DFT results

Within DFT (r2SCAN), tetragonal La₄CoAu₃ (No. 123) is found to have a volume of 25.9 Å³/atom.

Within DFT (r2SCAN), orthorhombic ScMnGe (No. 62) is found to have a volume of 17.4 Å³/atom.

Within r2SCAN+rVV10, monoclinic (NH₄)₂PdCl₆ (No. 14) is found to have a volume of 13.5 Å³/atom.

Experimentally, Cu2Te2O5Cl2 (P-4) has a volume of 16.68 Å³/atom (diffraction). Cu2Te2O5Cl2 (P-4) was studied in r2SCAN+U, where its volume equals 17.1 Å³/atom.

Experimentally, RbNa7Co2O6 (C2/m) has a volume of 15.90 Å³/atom (diffraction). Within DFT (r2SCAN), RbNa7Co2O6 (C2/m) is found to have a volume of 15.5 Å³/atom.

Within DFT (r2SCAN), rhombohedral RaTcF₆ (No. 166) is found to have a volume of 16.0 Å³/atom.

Within r2SCAN+U, Rb3PuO4(OH)2·H2O (P21/c) is found to have a volume of 14.5 Å³/atom.

Within DFT (r2SCAN), orthorhombic Mg₆Cu₂Zn (No. 71) is found to have a volume of 18.6 Å³/atom.

Within DFT (r2SCAN), monoclinic LaCuGa₁₁ (No. 12) is found to have a volume of 18.2 Å³/atom.

Experimentally, PbTiO3 (P4mm) has a volume of 12.62 Å³/atom (298 K, diffraction). monoclinic PbTiO₃ (No. 13) was studied in DFT (r2SCAN), where its volume equals 17.1 Å³/atom.

ZrTaPd14 (P4/mmm) was studied in DFT (r2SCAN), where its volume equals 15.3 Å³/atom.

Within DFT (r2SCAN), tetragonal SrMg₂ZnGa (No. 107) is found to have a volume of 24.1 Å³/atom.

When C6H4BrCu2N5 (Cc) is measured, the volume is 11.77 Å³/atom (293 K, diffraction). Within r2SCAN+rVV10, monoclinic C₆H₄BrCu₂N₅ (No. 9) is found to have a volume of 11.2 Å³/atom.

Within r2SCAN+U, monoclinic YbMn₂SbO₆ (No. 14) is found to have a volume of 11.9 Å³/atom.

Within DFT (r2SCAN), orthorhombic Rb₇RhO₆ (No. 72) is found to have a volume of 23.0 Å³/atom.

monoclinic La₃PdC (No. 12) was studied in DFT (r2SCAN), where its volume equals 26.6 Å³/atom.